r2SCAN predicts that HfTa2B4 [Immm] has a formation energy of -0.95 eV atom⁻¹. When PtGa2 (Fm-3m) is measured, the volume is 17.21 Å³/atom (diffraction). r2SCAN gives fluorite-type PtGa2 an atomic volume of 17.4 Å3/atom. r2SCAN gives the (103) surface of La5Ag3 [I4/mcm] a surface energy σ of 0.84 J m⁻². r2SCAN predicts that Ca7Zr(BO3)6 [R-3] has a formation energy of -3.14 eV atom⁻¹.